r2SCAN+rVV10 predicts that orthorhombic O1 Sr2 Te1 (No. 63) has a volume per atom of 28.1 Å³/atom. r2SCAN+rVV10 predicts that monoclinic Cs2 S3 Zn2 (No. 12) has a volume per atom of 26.8 Å³/atom. r2SCAN+rVV10 predicts that orthorhombic OsCl<sub>4</sub> (osmium tetrachloride) (No. 65) has a volume per atom of 23.3 Å³/atom. r2SCAN meta-GGA predicts that orthorhombic Al1 Ga2 Hf2 (No. 43) has a volume per atom of 17.5 Å³/atom. r2SCAN+rVV10 gives rhombohedral Cu3 Te8 (No. 148) a volume per atom of 25.0 Å³/atom. When MnSe (P63mc) is measured, the volume is 24.70 Å³/atom (diffraction). r2SCAN+rVV10 predicts that tetragonal MnSe (manganese selenide) (No. 129) has a volume per atom of 23.1 Å³/atom. r2SCAN+U predicts that orthorhombic Al1 Fe1 Mg14 O16 (No. 47) has a volume per atom of 9.3 Å³/atom. r2SCAN+rVV10 predicts that triclinic C<sub>13</sub>H<sub>16</sub>N<sub>2</sub>O<sub>4</sub> (No. 2) has a volume per atom of 8.7 Å³/atom. r2SCAN+U gives monoclinic Cl6 Ga2 U1 (No. 14) a volume per atom of 31.3 Å³/atom. r2SCAN+rVV10 gives monoclinic In1 P1 Sr3 (No. 12) a volume per atom of 36.8 Å³/atom. r2SCAN meta-GGA gives trigonal F6 Hg1 Tl1 Y1 (No. 149) a volume per atom of 19.8 Å³/atom. r2SCAN+rVV10 predicts that monoclinic As4 In2 Sr3 (No. 12) has a volume per atom of 29.7 Å³/atom. r2SCAN meta-GGA predicts that trigonal La3 O1 S2 (No. 164) has a volume per atom of 22.5 Å³/atom. r2SCAN meta-GGA predicts that La3ZrIn12 (P4/mmm) has a volume per atom of 25.9 Å³/atom. r2SCAN meta-GGA gives Ca3Mg2Al9 (Immm) a volume per atom of 21.3 Å³/atom. r2SCAN meta-GGA predicts that BaAgMgF7 (P21/c) has a volume per atom of 13.6 Å³/atom.